Q: What does HSE06@PBE give for Zn2SSe [Pm]?
A: The calculated energy gap is 2.59 eV.

In experiments on Cd0.5Zn0.5S0.5Se0.5 (wurtzite, P63mc), the band gap is 2.43 eV (film, 300 K, optical transmission).
Q: What does HSE give for CdZnSSe [P63mc]?
A: The calculated energy gap is 2.24 eV.

Task: estimate the OFR2 result for Pd2AgCu3 [P4/mmm].
Answer: calculated energy gap 0.00 eV

Task: estimate the M05-2X result for Zn2BeMgSe4 [I-42m, #121].
Answer: calculated energy gap 5.62 eV

Q: What does r²SCAN give for NbAlSr2O6 [Fm-3m, #225] (uniaxial strain ∥ [111]: +3.6%, transverse dimensions constant)?
A: The calculated energy gap is 3.34 eV.

Q: What does HISS+SOC give for ZnRu3Ta8 [P4/mmm, #123] (at 12 gigapascals)?
A: The calculated energy gap is 0.00 eV.

Q: What does sX-LDA give for Sc3SbIn2F14 [Imm2, #44] (at 5 gigapascals)?
A: The calculated energy gap is 4.31 eV.

Experimentally, unstrained Ru2TiSi (Fm-3m) has a band gap of 0.24 eV (polycrystal).
Q: What does HSE give for full-Heusler Ru2TiSi (uniaxial strain ∥ [110]: +1%, transverse dimensions constant)?
A: The calculated energy gap is 0.73 eV.

Q: What does r²SCAN give for AlPt7 [Fm-3m, #225] (+2% uniaxial strain parallel to [111])?
A: The calculated energy gap is 0.00 eV.

Q: What does HSE12s+SOC give for Cu2La2O5 [Pbam, #55] (+2.4% biaxial strain parallel to (001), zero out-of-plane strain)?
A: The calculated energy gap is 0.00 eV.

Q: What does HSE give for TaMoW6 [Cmmm]?
A: The calculated energy gap is 0.00 eV.

Task: estimate the optPBE-vdW result for TiSn2HfS8 [C2/m, #12] (biaxial ε_∥ = +1.2%, (001) plane) (remark: doubtful: the gap is so narrow that the bands may be crossed or inverted).
Answer: calculated energy gap 0.03 eV

Q: What does AM05+U give for VTaCu6Te8 [P-4m2, #115]?
A: The calculated energy gap is 0.99 eV.

Q: What does LAK give for Pt3RuV2Si4 [P-4m2, #115] (at 15 gigapascals)?
A: The calculated energy gap is 0.00 eV.

Q: What does HSE give for Rb2I3BrF2 [Pmm2]?
A: The calculated energy gap is 2.18 eV.

Task: estimate the r²SCAN result for Cu9In2Ge [I4/mmm] (I4/mmm order with 56% unlike pairs).
Answer: calculated energy gap 0.00 eV